Simulation summary

InGa2AlS6 (R3, #146) was studied in PBEsol, where its calculated bandgap equals 1.04 eV.
Mg2STe (P4/mmm) (at 4 GPa) was studied in PBEsol, where its calculated bandgap equals 1.00 eV.
MgCdPI (P3m1, #156) ((0001) in-plane biaxial strain of +0.5%) was studied in HSE06, where its calculated bandgap equals 1.17 eV.
Within PBE, NiFe (Pm-3m, #221) is found to have a calculated bandgap of 0.00 eV.
Within LDA, IrAgNiAl9 (P4mm, #99) is found to have a calculated bandgap of 0.00 eV.
Within HSE06@PBE, GeSi3O8 (Immm, #71) ((001) in-plane biaxial strain of +0.75%) is found to have a calculated bandgap of 5.70 eV.
Within HSE06@PBE, ZnHgSSe (R3m, #160) is found to have a calculated bandgap of 1.21 eV.
τ-Ta2Co21B6 was studied in PBE, where its calculated bandgap equals 0.00 eV.
FeCoNi2 (Pmm2, #25) ((001) in-plane biaxial strain of -2%) was studied in PBEsol, where its calculated bandgap equals 0.00 eV.
Within PBE, a sheet of GeSb2SeTe3 (+1.2% biaxial strain in its plane) is found to have a calculated bandgap of 0.15 eV.
Within r2SCAN+rVV10, GaAlSb2 (P3m1, #156) ((11-20) plane strained biaxially by +2%, remaining dimensions unchanged) is found to have a calculated bandgap of 0.30 eV.
MnPdPtNi (Pmmm, #47) (at 16 gigapascals) was studied in LAK, where its calculated bandgap equals 0.00 eV.
NaLaTi2O6 (P4/mmm, #123) (uniaxial [110] strain of +0.8%) was studied in PBEsol, where its calculated bandgap equals 1.90 eV.
TiNbGe2 (Cmmm) (at 7.5 GPa) was studied in PBE, where its calculated bandgap equals 0.00 eV.
H2TeO3 (P1, #1) was studied in PBEsol+D3(BJ), where its calculated bandgap equals 3.47 eV.
Within rev-vdW-DF2, Ba2SbNbO6 (Pmm2, #25) is found to have a calculated bandgap of 0.00 eV.
LuTiSeO6 (P312, #149) was studied in PBE, where its calculated bandgap equals 0.00 eV.
GeHfCSn (P3m1) was studied in PBEsol+SOC, where its calculated bandgap equals 0.00 eV.
Within PBEsol, Mo2SbS2 (P2_1/m, #11) is found to have a calculated bandgap of 0.00 eV.
Within LDA, WNbSiGe (Pmm2, #25) is found to have a calculated bandgap of 0.00 eV.
A two-dimensional crystal of CuSnO2 was studied in RPBE, where its calculated bandgap equals 0.00 eV.
Within GW (G₀W₀@PBE), Tl3AsSe2S (Cm) is found to have a calculated bandgap of 1.45 eV.
Within HSE06@PBE, Li16TaNbP8O (R3, #146) (remark: doubtful: the k-points may have missed a band edge, or a crossing of bands) is found to have a calculated bandgap of 2.49 eV.
CSi7 (Pm, #6) was studied in revTPSS, where its calculated bandgap equals 0.00 eV.
Within PBEsol, Ga4P3Sb (Amm2) (+1.5% uniaxial strain along [100], other dimensions held) (remark: doubtful: the gap is so narrow that the bands may be crossed or inverted) is found to have a calculated bandgap of 0.10 eV.
YTiO3 (Pm-3m, #221) (in the YAlO3 lattice) was studied in PBE, where its calculated bandgap equals 0.00 eV. When unstrained YTiO3 (phase not stated) is measured, the band gap is 1.0 eV (Mott insulating phase, approximate).
Within rVV10, AgHgAsS3 (Cc, #9) is found to have a calculated bandgap of 1.21 eV. As measured, it has a band gap of 1.9 eV (powder).
ScTaO4 (C2/c) was studied in RPBE, where its calculated bandgap equals 3.73 eV.
Within PBEsol, Ti4NbN5 (C2/m, #12) ((010) in-plane biaxial strain of -1%) is found to have a calculated bandgap of 0.00 eV.
HgTe (P3221) was studied in LDA, where its calculated bandgap equals 0.36 eV. In experiments on HgTe (F-43m), the band gap is 0 eV (a semimetal, at an unstated temperature).
Within optB88-vdW, TaPI (P-6m2, #187) is found to have a calculated bandgap of 0.00 eV.
Within LDA, ThCN (C2/m, #12) ((100) in-plane biaxial strain of +1%) is found to have a calculated bandgap of 1.69 eV.